First-principles data

SCAN predicts that monoclinic Mg3S2Se in Cm (remark: doubtful: it includes the strain energy of another functional's geometry) has a formation energy of -1.59 eV per atom.
DFT-PBEsol gives monoclinic TiVSi4 in P21/m a formation energy of -0.52 eV per atom.
PBE+D3(BJ) gives trigonal ordered MoSe1.5Te0.5 in P3m1 (uniaxial strain ∥ [11-20]: -0.5%) a hole mass (harmonic mean over directions) of 1.201 m_e, an energy relative to the unstrained cell of 0.292 meV/atom and a uniaxial stress, positive in tension of -0.830 GPa.
DFT-r2SCAN predicts that cubic Tl2SnCl6 (thallium hexachlorostannate) in Fm-3m ((001)-plane biaxial strain: -1.2%) has a volume of 27.6 Å³ per atom. Experiment gives unstrained Tl2SnCl6 (Fm-3m) a volume of 27.53 Å³/atom (diffraction).
WC predicts that tetragonal CoAl3 in P4/mmm (uniaxial strain ∥ [100]: +2.4%) has a density of states within about 0.2 eV of the Fermi level of 0.491 states/eV per atom and a mean Fermi velocity of 5.431 10⁵ m/s.
DFT-PBE predicts that trigonal Mg5HgS3Te3 in P3m1 has a volume of 29.0 Å³ per atom.
DFT-PBEsol gives orthorhombic CaZn4Cu in Cmmm ((001)-plane biaxial strain: -0.75%) (remark: doubtful) an energy relative to the unstrained cell of 1.051 meV/atom.
DFT-PBEsol predicts that rhombohedral Al6InN7 in R-3m (at 6 GPa) has a volume of 8.7 Å³ per atom.
DFT-PBE gives orthorhombic sodium hydroxide a lattice constant a of 3.436 Å, a lattice constant c of 3.421 Å and a density of 1.971 g/cm³. When it is measured, a = 3.404 Å (alpha, orthorhombic, 300 K, Cmcm setting, synchrotron powder X-ray diffraction, on the paper's own axes) and the density is 2.03 g/cm³.
GW (G₀W₀@PBEsol) gives trigonal ordered Ga0.75Al0.25N in P3m1 (uniaxial strain ∥ [0001]: -1.6%) a computed band gap of 3.71 eV. When Ga0.75Al0.25N (alloy) is measured, the optical gap is 4.2 eV (film, nanostructure, 10 K, approximate absorption edge, waveguide layer in GaN quantum dot heterostructure, photoluminescence excitation).
DFT-PBE predicts that tetragonal LaBiAl2O6 in I-42m has a computed smallest direct gap of 2.582 eV.
DFT-r2SCAN gives cubic SrSe (strontium selenide) in Fm-3m (shear strain of +3.6% between the [001] and [110] directions) (remark: doubtful) a mean electron effective mass of 0.39 electron masses.
PBE+D3(BJ) predicts that hexagonal Mo3ReS8 in P-6m2 ((0001)-plane biaxial strain: +1%) has a lattice constant a of 3.177 Å, a lattice constant c of 23.87 Å, a density of 5.814 g/cm³, a mean distance to the nearest neighbour of 2.402 Å, a shortest distance from S to its first shell of neighbours of 2.390 Å and a longest distance from S to its first shell of neighbours of 2.407 Å.
B3LYP gives orthorhombic ordered Ge0.5Sn0.5O2 in Cmmm a computed smallest direct gap of 3.073 eV.
DFT-HSE06 predicts that tetragonal ordered Hf0.25Zr0.75O2 in P-42m ((110)-plane biaxial strain: -2%) has a computed smallest direct gap of 5.804 eV.
SevenNet-0 (machine-learned potential) gives orthorhombic SnWO5 in Pmn21 a volume of 14.6 Å³ per atom.
rev-vdW-DF2 predicts that monoclinic ordered Sn0.25Ge0.75S in Pm has a hole mass (harmonic mean over directions) of 0.447 m_e.
DFT-PBE gives hexagonal Y3NiAlS7 in P63 (remark: not the ground state; doubtful) a lattice constant c of 6.120 Å, a shortest distance from Ni to its first shell of neighbours of 2.429 Å and a longest distance from Ni to its first shell of neighbours of 2.454 Å.
SevenNet-0 (machine-learned potential) predicts that monoclinic LuAg2GaO4 in C2/m has a bulk modulus of 122 GPa.
WC predicts that rhombohedral GaAlSe3 in R32 has a volume of 20.9 Å³ per atom.
DFT-PBEsol predicts that orthorhombic AuAg in Pmmn (remark: doubtful) has a density of 15.09 g/cm³ and a lattice constant c of 5.775 Å.
DFT (LDA) gives monoclinic HfCl4 (hafnium tetrachloride) in P2/c (shear strain of +2.25% between the [010] and [001] directions) an energy relative to the unstrained cell of 0.527 meV/atom and a shear stress of 0.304 GPa.
DFT-PBEsol gives a 2D form of Sb2AsPO8 a mean electron effective mass of 0.71 electron masses.
DFT-r2SCAN gives rhombohedral Ag2F3 in R-3c (remark: doubtful: it includes the strain energy of another functional's geometry) a formation energy of -1.20 eV per atom.
PBE+D3(BJ) gives a 2D form of Ga4N3Cl3 (remark: doubtful) an electron affinity of 4.16 eV.
DFT-PBE predicts that hexagonal ordered NbGe0.5Sn0.5 in P-6m2 has a density of states within about 0.2 eV of the Fermi level of 0.656 states/eV per atom and a mean Fermi velocity of 3.406 10⁵ m/s.
DFT-PBEsol gives rhombohedral CaPtZnGa in R3m a volume of 20.4 Å³ per atom.
GW (G₀W₀@PBEsol) predicts that trigonal GeSi2 in P-3m1 has a computed smallest direct gap of 1.705 eV.
PET-OMat-S (machine-learned potential) gives Mo7CrN8 in Cm (-0.5% biaxial strain in the (001) plane) an energy relative to the unstrained cell of 0.692 meV/atom and a mean in-plane stress, positive in tension of -2.294 GPa.
DFT-r2SCAN predicts that rhombohedral RbBiO2 in R-3m has a computed smallest direct gap of 2.002 eV.
PET-OMAD-S (machine-learned potential) predicts that CuAu-type copper indium sulfide (uniaxial strain ∥ [100]: -1%) (remark: without LO-TO splitting) has a highest zone-center phonon frequency of 300 cm⁻¹. In the lab, unstrained CuInS2 (I-42d) shows a highest zone-centre phonon of 328 cm⁻¹ (infrared spectroscopy).
DFT-PBEsol gives Ga2AsSb in Pmm2 a formation energy of -0.19 eV per atom.